Simulation summary

Crystal; Space group; Method; Calculated bandgap [eV]; measured
tetragonal AlAsO₄; I4₁md; HSE; 2.90; -
Ag3BiTe3; R-3; HSE; 1.28; -
double perovskite Ba₂ZnMoO₆; -; HSE; 3.63; -
monoclinic AgBi₅S₈; C2/m; HSE; 0.88; -
rhombohedral BiGeTe₃; R-3; r²SCAN+rVV10; 0.63; -
K3AsO4; I-42m; HSE; 5.12; -
tetragonal ZnIn₂SnP₄; I-42m; HSE; 1.46; -
trigonal Cs₃Sb₂Br₉; P-3m1; HSE; 2.38; optical gap 2.31 eV (layered vacancy-ordered perovskite, powder, UV-vis reflectance)
monoclinic MgPd₃P₂; C2/m; HSE06 with spin-orbit coupling; 0.00; -
monoclinic CuNbO₃; C2/m; HSE; 2.21; band gap 2.0 eV
hexagonal ScGaO₃; P6₃/mmc; GW (G0W0@r²SCAN); 5.27; -
Ca2RuH4; Cmcm; HSE; 1.27; -
beta-MgSO₄; -; HSE; 7.84; -
MgHgTe2; P-4m2; HSE; 1.41; -
monoclinic La₂CuAu₂; C2/m; HSE; 0.00; -
monoclinic C₄H₂O₂SCl₂; C2/c; HSE; 3.22; -